DFT results

ice VIII (water) / HSE06@PBE / computed lowest direct bandgap 7.413 eV [experimental value: H2O (ice, P63/mmc): optical gap 7.4 eV (ultraviolet absorption edge)]
La2RuAlO6 [P4/mmm] / RPBE (remark: doubtful) / net magnetization 0.07 Bohr magnetons per atom
BiFS<sub>2</sub>Sr, free-standing 2D crystal / PBEsol / ionisation energy 5.16 eV
CuPd<sub>2</sub>Sn [P2<sub>1</sub>/m, monoclinic] / PET-MAD-S 1.6 (machine-learned potential) / heat of formation -0.33 eV atom⁻¹
rutile HfO2 [P42/mnm] / LDA / V/N 12.1 Å3/atom [experimental value: HfO2 (P21/c): volume 11.53 Å³/atom (diffraction)]
SnGeSSe [Pm], +2.25% shear strain between [010] and [100] / rev-vdW-DF2 / mean NN distance 2.589 Å / shortest Se–X distance (X in the first shell) 2.608 Å / largest Se–ligand distance in the first coordination shell 2.810 Å
CNNbTa [Cm, monoclinic], at 3 gigapascals / PBE / a-axis lattice constant 7.720 Å / unit cell dimension b 2.995 Å / c lattice constant 5.186 Å / density ρ 11.19 g/cm^3 / mean NN distance 2.226 Å / shortest Nb–X distance (X in the first shell) 2.228 Å
In4GeO8 [C2/m] / SevenNet-l3i5+D3(BJ) (machine-learned potential) (remark: without LO-TO splitting) / top zone-centre optical mode 691 cm-1
AgO<sub>4</sub>PSr [Cmcm, orthorhombic], lattice parameters set to CaAgPO<sub>4</sub> values / HSE06@PBE / computed lowest direct bandgap 4.933 eV
Hf<sub>3</sub>NbO<sub>8</sub> [Amm2, orthorhombic], uniaxial strain ∥ [010]: -3% / PBEsol (remark: doubtful: the average over energy may be far from the value at the Fermi level itself, and can even change the other way) / density of electronic states g(E) within roughly 0.4 eV on either side of the Fermi level 0.308 states/eV per atom
NbSi<sub>4</sub>Ti<sub>3</sub> [Pmmm, orthorhombic] / PET-MAD-S 1.6 (machine-learned potential) / V/N 14.8 Å3/atom
InGaP2 [P3m1] / PBEsol+D3 / computed band-gap energy 0.64 eV [experimental value: Ga0.5In0.5P (alloy, F-43m): band gap 1.92 eV (298 K, totally disordered alloy, near 1:1 Ga:In)]
KNbSe<sub>3</sub> [R3m, rhombohedral] / SevenNet-l3i5+D3(BJ) (machine-learned potential) (remark: without LO-TO splitting) / top zone-centre optical mode 263 cm-1
FePd<sub>9</sub> [P-6m2, hexagonal] / PBE / net magnetization 0.57 Bohr magnetons per atom
AlAs<sub>2</sub>B<sub>5</sub>P<sub>4</sub> [Cm, monoclinic] / r2SCAN / m<sub>h</sub>* (harmonic average over directions) 0.246 m_e
AlCsOS [Pmm2, orthorhombic] / PBE / V/N 23.0 Å3/atom